Calculated properties

With DFT (r2SCAN), we obtain for orthorhombic Sn3HgSeTe3 (Amm2) a V/N of 31.5 Å³/atom. Calculations on TiVSi2 (P2/m) with DFT-PBEsol yield a DOS near EF (about ±0.2 eV) of 0.705 states/eV per atom, a mean magnitude of the group velocity on the Fermi surface of 3.487 10⁵ m/s, a VRH shear modulus G of 53.80 GPa, an aggregate Young's modulus Y (VRH) of 144.9 GPa, a ν_VRH of 0.346 and a vL (polycrystal) of 6.894 km/s. With DFT-PBEsol, we obtain for tetragonal ordered Mg0.2Cd0.8Se (I-4m2) a V/N of 27.7 Å³/atom. Calculations on trigonal lithium hexafluorosilicate (P-31m) (on the lattice of Li2TiF6) with DFT (LDA) yield a computed electronic band gap of 7.70 eV. Calculations on tetragonal LiHg2AlSe4 (I-4) (+2% biaxial strain in the (110) plane) with DFT-PBEsol yield a strain energy Es of 4.881 meV/atom and a mean in-plane stress (negative in compression) of 1.519 GPa. With DFT (r2SCAN), we obtain for trigonal LaHfNi2Ge2 (P-3m1) a ρ0λ along c of 16.93 10⁻¹⁶ Ω m². Experimentally, InP0.6As0.4 (alloy, F-43m) has a band gap of 0.93 eV (film, 4 K, photoluminescence). With WC, we obtain for orthorhombic ordered InP0.6As0.4 (Imm2) a computed electronic band gap of 0.18 eV. With HISS, we obtain for monoclinic Sc6Bi2SbS3 (C2/m) (+0.8% uniaxial strain along [010]) a computed electronic band gap of 0.00 eV. As measured, HfSi2 (Cmcm) has a band gap of 0 eV (metallic, no gap). With hybrid DFT (HSE06), we obtain for ZrSi2-type hafnium disilicide a computed electronic band gap of 0.00 eV. With M06-2X, we obtain for tetragonal ordered Mg0.25Cd0.25Zn0.5O (I-4m2) (+3% biaxial strain in the (001) plane, other dimensions held) a computed direct gap Eg,dir of 6.771 eV. With r2SCAN-L, we obtain for ScSi (Pnma) a DOS near EF (about ±0.2 eV) of 0.483 states/eV per atom. Calculations on Mg5SSe4 (Immm) with MGGAC (remark: doubtful) yield a CBM effective mass of 0.32 m0. Calculations on Sr2PdCu (R3m) (-3% biaxial strain in the (11-20) plane) with DFT (r2SCAN) yield a relative change in the (11-20) interplanar spacing of 1.961 %. In the lab, HgIn2Se4 (I-4) shows a volume of 28.00 Å³/atom (diffraction). Calculations on HgIn2Se4 (P-42m) with hybrid DFT (HSE06) yield a V/N of 29.6 Å³/atom. Calculations on tetragonal MgAg2SnTe4 (I-42m) with DFT (r2SCAN) yield a V/N of 33.7 Å³/atom. Experimentally, BeO (P63mc) has an electronic permittivity of 2.95 (square of refractive index) and a size of the birefringence of 0.014 (single crystal). Experimentally, BeO (hexagonal, P63mc) has a refractive index of 1.719 (293 K). Calculations on BeO (P42/mnm) with r2SCAN+D3(BJ)-ATM yield a lowest zone-center optical phonon frequency (negative if imaginary) of 187.0 cm⁻¹, an average ε∞ of 2.877, a mean long-wavelength refractive index of 1.696 and a birefringence n∥ − n⊥ relative to the optic axis of -0.014.